Computed values

Within GGA-PBE, ordered MoS1.5Te0.5 (Ima2) is found to have a theoretical VBM–CBM gap of 0.00 eV.

Within HSE06@PBE, NbTaLi2O6 (Fm-3m) (at 2.5 GPa) is found to have a theoretical VBM–CBM gap of 3.90 eV.

Hf2SrBaO6 (Fm-3m) was studied in HSE06@PBE, where its theoretical VBM–CBM gap equals 5.44 eV.

MoSeTe (Pm) (+1.6% biaxial strain in the (001) plane) was studied in HSE06@PBE, where its theoretical VBM–CBM gap equals 0.98 eV.

rock-salt SrSe (Fm-3m) (-2.4% uniaxial strain along [001]) was studied in PBE0, where its theoretical VBM–CBM gap equals 4.04 eV. Measurements on unstrained SrSe (NaCl type, Fm-3m) find a band gap of 3.81 eV (single crystal, 2 K, indirect, X conduction band to Γ valence band).

Pd3CoB2 (Fmm2) was studied in GGA-PBEsol, where its theoretical VBM–CBM gap equals 0.00 eV.

Within LAK, AgInSeS (I212121) is found to have a theoretical VBM–CBM gap of 0.87 eV.

WS2 (P63/mmc) (-1.5% biaxial strain in the (0001) plane) was studied in r2SCAN meta-GGA, where its theoretical VBM–CBM gap equals 1.01 eV. In experiments on unstrained WS2 (2H, P63/mmc), the band gap is 1.35 eV.

Within r2SCAN meta-GGA, gallium(III) phosphide (R-3m) is found to have a theoretical VBM–CBM gap of 1.03 eV. As measured, GaP (phase not stated) has a band gap of 2.25 eV (298 K, from conductivity slope or optical absorption edge, not stated which).

Sc2Ge2Se2S3 (P3m1) was studied in r²SCAN+rVV10, where its theoretical VBM–CBM gap equals 1.05 eV.

ordered GaTe0.5Se0.5 (R3m) (+1.5% uniaxial strain along [1-100]) was studied in PBE0@PBE (remark: doubtful: the step to a band edge, which was taken from another method's bands, may not hold here), where its theoretical VBM–CBM gap equals 0.92 eV. In experiments on GaTe0.5Se0.5 (alloy, monoclinic, C2/m), the band gap is 1.8 eV (nanostructure, photoluminescence).

Within GFN1-xTB (tight binding), WNbSSe3 (P3m1) (+1% biaxial strain in the (0001) plane, other dimensions held) is found to have a theoretical VBM–CBM gap of 0.00 eV.

Bi2MnCd (P4/nmm) was studied in PW91 (remark: not the ground state), where its theoretical VBM–CBM gap equals 0.00 eV.

Zr4CN3 (Cmmm) (-0.75% biaxial strain in the (001) plane) was studied in GGA-PBE, where its theoretical VBM–CBM gap equals 0.00 eV.

Within HSE06@PBE, hexagonal H2CdO2 (+1% biaxial strain in the (0001) plane) is found to have a theoretical VBM–CBM gap of 3.25 eV. Experimentally, H2CdO2 (P-3m1) has a band gap of 4.45 eV (nanostructure, 40 nm, optical absorption).

Within GGA-PBEsol, SnSi4C5 (P3m1) is found to have a theoretical VBM–CBM gap of 0.74 eV.

indium sesquioxide (Fdd2) was studied in PBE+D4, where its theoretical VBM–CBM gap equals 0.61 eV. As measured, In2O3 (Ia-3) has a band gap of 2.7 eV.

Within GW (G₀W₀@PBE), KNaSbNbO6 (F-43m) (-1.5% biaxial strain in the (110) plane) is found to have a theoretical VBM–CBM gap of 4.06 eV.

WP (P63/mmc) was studied in r2SCAN meta-GGA, where its theoretical VBM–CBM gap equals 0.00 eV. Measurements on WP (Pnma) find a band gap of 0 eV (a metal, no gap).

Within HSE06@PBE, 4H-silicon carbide (+3% biaxial strain in the (0001) plane) is found to have a theoretical VBM–CBM gap of 2.93 eV. Experimentally, unstrained SiC (4H, P63mc) has a band gap of 3.3 eV.

Within r2SCAN meta-GGA, Li2NaRbO2 (Pmn21) (+2.4% uniaxial strain along [001]) is found to have a theoretical VBM–CBM gap of 2.04 eV.

Within GGA-PBE, wurtzite cadmium(II) oxide (-2% biaxial strain in the (11-20) plane) is found to have a theoretical VBM–CBM gap of 0.00 eV. When unstrained CdO (Fm-3m) is measured, the optical gap is 2.5 eV.

Within DFT-LDA, FeMn3Si4 (R3) (+4.5% shear strain between [1-100] and [0001]) is found to have a theoretical VBM–CBM gap of 0.00 eV.

Within r²SCAN+D3(BJ)-ATM, GaIn5N6 (P31m) is found to have a theoretical VBM–CBM gap of 0.32 eV.